DFT results

compound; symmetry; system; method; remark; result; measured
InS; Pnnm; -0.5% biaxial strain in the (001) plane; DFT-HSE06; -; calculated smallest direct gap 2.566 eV; unstrained InS (orthorhombic, Pnnm): smallest direct gap 2.58 eV (single crystal, 10 K, optical absorption)
FeCaOSe; P21, no. 4; -; PBE0; -; magnetic moment 0.00 μB per atom; -
WCa2O5; C2/c, no. 15; -; MACE-MPA-0 (machine-learned potential); -; elastic Debye temperature 442.7 K; -
Zn2PbCs2Te4; C2/m, no. 12; -; DFT-PBEsol; -; bulk modulus 22 GPa; -
ZnSr2O3; Pnma, no. 62; (100) in-plane biaxial strain of +1%; DFT-r2SCAN; -; static dielectric constant 13.6; -
Al3GaSb4; P-4m2, no. 115; -; DFT-PBEsol; -; bulk modulus 53 GPa; -
Al5P4As; I-4m2, no. 119; -; DFT-PBEsol; -; bulk modulus 84 GPa; -
CuSr; R-3m, no. 166; -; DFT-PBEsol; without LO-TO splitting; highest zone-center phonon 188 cm⁻¹; -
Hg2CaSb2; P-3m1, no. 164; -; DFT (LDA); -; lowest optical phonon at the zone centre (negative if imaginary) 28.13 cm⁻¹; -
GaAl2EuSi; I4mm, no. 107; -; LDA (VWN); -; magnetic moment 1.37 μB per atom; -
Zn5S2Se2Te; R3m, no. 160; -; DFT-PBEsol; without LO-TO splitting; highest zone-center phonon 327 cm⁻¹; -
AgPS; Pnma, no. 62; -; SevenNet-0 (machine-learned potential); -; lowest optical phonon at the zone centre (negative if imaginary) 19.87 cm⁻¹; -
PbAuAs; P3m1, no. 156; -; DFT-PBEsol; -; bulk modulus 69 GPa; -
SnIrSe4; P-1, no. 2; -; DFT (LDA); -; density of states within about 0.4 eV of the Fermi level 0.611 states/eV per atom; -
PdSrO3; C2/m, no. 12; lattice parameters set to BaPdO3 values; WC; -; calculated smallest direct gap 1.571 eV; -
Al3NiRu2; P4/mmm, no. 123; -; OFR2; -; density of states within about 0.4 eV of the Fermi level 0.583 states/eV per atom; -
AlIn5As2Sb4; P3m1, no. 156; lattice parameters set to Ga5AlAs2Sb4 values; TASK; -; calculated smallest direct gap 0.693 eV; -
Fe3Ge; Fm-3m; -; DFT-r2SCAN; -; lowest optical phonon at the zone centre (negative if imaginary) 197.8 cm⁻¹; -
TlLi2I3; P-4m2, no. 115; at 4 gigapascals; vdW-DF3-opt1; -; calculated smallest direct gap 3.151 eV; -
GaIn2Cu3O6; C2/m, no. 12; -; DFT-HSE06; doubtful; hole mass (harmonic mean over directions) 4.450 m_e; -
MgWO4; C2/c; -; evGW0@r2SCAN; -; calculated smallest direct gap 6.347 eV; MgWO4 (P2/c): optical gap 4.17 eV (at an unstated temperature, by ultraviolet–visible spectroscopy, on a sample made by solid-state reaction)
Mg2Zn2S3Se; P3m1; -; PET-OMat-S (machine-learned potential); -; volume 22.5 Å³ per atom; -
BaAu2SnS4; I222; -; rSCAN; doubtful: it includes the strain energy of another functional's geometry; formation energy -0.88 eV per atom; -
NbZr; Imma, no. 74; -; DFT-PBEsol; -; volume 19.4 Å³ per atom; -